{"formula": "RbMgBiCl6", "sg": "P312", "case": "external pressure of 3 GPa", "xc": "LDA", "volume [Å³ per atom]": 25.7}
{"formula": "CoNiAgCu", "sg": "Pmm2", "case": "+1% uniaxial deformation along [001]", "xc": "EAM (force field)", "volume [Å³ per atom]": 13.1}
{"formula": "C14H10Cl4FeO2S7", "sg": "P-1", "xc": "vdW-DF-cx", "volume [Å³ per atom]": 14.2, "observed": "volume 14.71 Å³/atom (296 K, diffraction)"}
{"formula": "Ag2Zn2AlGaS6", "sg": "P1", "xc": "PET-OMAD-S+D3(BJ) (machine-learned potential)", "volume [Å³ per atom]": 19.7}
{"formula": "Mg6S5Se", "sg": "C2/m", "xc": "MACE-MPA-0 (machine-learned potential)", "volume [Å³ per atom]": 18.2}
{"formula": "NpIr2Si2", "sg": "P4/nmm", "case": "+2.25% uniaxial strain along [001]", "xc": "MS-PBEl", "remark": "not the ground state", "volume [Å³ per atom]": 16.6}
{"formula": "beta-BBO (BaB2O4)", "case": "-1% uniaxial deformation along [0001]", "xc": "r²SCAN", "volume [Å³ per atom]": 13.7, "observed": "unstrained BaB2O4 (R3c): volume 13.72 Å³/atom (298 K, diffraction)"}
{"formula": "Y3IrCuNiAl3", "sg": "P-62m", "xc": "PBEsol", "volume [Å³ per atom]": 18.5}
{"formula": "TiWAl10", "sg": "P312", "xc": "HSE06", "volume [Å³ per atom]": 15.6}
{"formula": "Pd9CuSn2", "sg": "P4/mmm", "xc": "PBEsol", "volume [Å³ per atom]": 15.1}
{"formula": "ordered In0.5Al0.5Sb", "sg": "P6_3mc", "xc": "r2SCAN+D3(BJ)", "volume [Å³ per atom]": 29.5}
{"formula": "VW2Si6", "sg": "Immm", "case": "+0.8% uniaxial deformation along [100]", "xc": "MACE-MPA-0 (machine-learned potential)", "volume [Å³ per atom]": 13.4}
{"formula": "MgZnHg2SeTe3", "sg": "Aem2", "xc": "HSE06", "volume [Å³ per atom]": 31.4}
{"formula": "Sc3CoPt2", "sg": "P4/mmm", "xc": "CHGNet 0.3.0 (machine-learned potential)", "volume [Å³ per atom]": 17.1}
{"formula": "LaLuGeN2O2", "sg": "P3m1", "xc": "MS-PBEl", "volume [Å³ per atom]": 16.7}
{"formula": "Li2EuGeS4", "sg": "I-42m", "xc": "PBEsol", "volume [Å³ per atom]": 19.6}